Computed values

Crystal; Symmetry; System; expt.; Theory; Remark; Result
ordered InSe0.5S0.5; R3m, #160; -; -; PBE0@PBE; -; calculated direct band gap 1.566 eV
MoVS3Te; P3m1, #156; -1.2% biaxial strain in the (0001) plane; -; PBE+D3(BJ); -; lattice strain perpendicular to the (0001) planes 0.488 %
In6GaAlN8; P3m1, #156; -1.5% biaxial strain in the (0001) plane; -; MACE-MPA-0 (machine-learned potential); -; "energy relative to the unstrained structure 5.553 meV per atom; mean in-plane stress σ∥ (positive = tensile) -4.091 GPa"
PbAl2ZrO6; I-42m, #121; at 10 GPa; -; r2SCAN meta-GGA; -; "lattice parameter a 5.135 Å; c lattice constant 7.505 Å; mass per unit volume 7.525 g/cm3; mean nearest-neighbour distance 1.969 Å; shortest Zr–neighbor distance in the first coordination shell 2.118 Å; longest Zr bond length in the first coordination shell 2.118 Å"
NiAs-type TiSe; P63/mmc; -; volume = 17.06 Å³/atom (diffraction); revPBE; -; average volume per atom 17.5 A^3/atom
K2SnBr6 (potassium hexabromostannate); Fm-3m, #225; at 2 GPa; -; HSE06@PBE; -; calculated electronic band gap 1.74 eV
CoAg3; P-6m2; +2% biaxial strain in the (0001) plane; -; EAM (force field); -; "energy relative to the unstrained structure 7.938 meV per atom; mean in-plane stress σ∥ (positive = tensile) 3.824 GPa"
TiTaW2Co12; Amm2, #38; -; -; EAM (force field); -; "Hill-averaged shear modulus GH 50.14 GPa; aggregate Young's modulus Y (VRH) 138.2 GPa; Poisson's ratio from the Hill-averaged bulk and shear moduli 0.378; longitudinal acoustic velocity (polycrystalline average) 4.838 km/s; S-wave velocity of the polycrystalline material 2.144 km/s; θD from elastic constants 311.2 K"
La2NiSiSe6; P4/mmm, #123; at 5 GPa; -; DFT (PBE); -; calculated electronic band gap 0.00 eV
ScAl2BP4; P3m1; -; -; PET-MAD-S 1.6 (machine-learned potential); -; minimum optical phonon frequency ω_min at the Γ point (imaginary modes negative) -27.08 cm^-1
ordered In0.75Al0.25P; R3m, #160; -1% biaxial strain in the (0001) plane; -; DFT (PBEsol); doubtful; ε(0) 13.0
LaY3Si6N8O6; Cm; -; -; DFT (PBEsol); -; average volume per atom 12.0 A^3/atom
GaIn2N3; P3m1, #156; -; -; PET-OMAD-S (machine-learned potential); -; average volume per atom 14.1 A^3/atom
ordered Zn0.5Hg0.5S; P-4m2, #115; -; -; DFT (PBE); -; electron band mass 0.08 m₀
ReSeTe; -; two-dimensional (2D) nanosheet; -; DFT (PBEsol); doubtful: it includes the strain energy of another functional's geometry; formation energy from the elements 0.14 eV per atom
Sn2Si3CGe4; R3m; -; -; vdW-DF; -; calculated electronic band gap 0.00 eV
ordered Ta0.5Nb0.5N; Pmm2, #25; +1% biaxial strain in the (001) plane; -; DFT (PBEsol); doubtful; density of states N(E) averaged over approximately EF ± 0.2 eV 0.059 states/eV per atom
Ta2Ru3Co3; Pmmm; -; -; PET-OMat-S (machine-learned potential); -; formation energy from the elements -0.20 eV per atom
SbNbCSn; P3m1, #156; at 0.5 GPa; -; optB86b-vdW; doubtful; density of states N(E) averaged over approximately EF ± 0.2 eV 0.718 states/eV per atom
TiTaCo6; P4/mmm, #123; +3% uniaxial strain along [100]; -; DFT (PBEsol); -; average volume per atom 11.4 A^3/atom
Sr2CuO2Br2; I4/mmm; +2.25% uniaxial strain along [001], other dimensions held; -; rev-vdW-DF2+U; -; density of states N(E) averaged over approximately EF ± 0.2 eV 0.119 states/eV per atom
body-centered tetragonal indium; -; at 4 GPa; In (I4/mmm) at ambient pressure: plasma energy = 10.9 eV (unrestricted Drude plus two-Lorentz fit); DFT (PBE); -; "density of states N(E) averaged over approximately EF ± 0.2 eV 0.436 states/eV per atom; Fermi-surface average of vF 15.35 10⁵ m/s; direction-averaged ωp 10.94 eV; intraband plasma frequency ωp (E ∥ ab) 11.15 eV; Drude plasma frequency for light polarized along c 10.49 eV; mean ρ0 × λ over crystal directions 6.823 10⁻¹⁶ Ω m²"
Hf5ZrN6; P4/mmm, #123; -; -; SCAN; -; calculated electronic band gap 0.00 eV
Mg2SnSe6S; -; two-dimensional (2D) nanosheet; -; GLLB-SC; -; electron band mass 0.62 m₀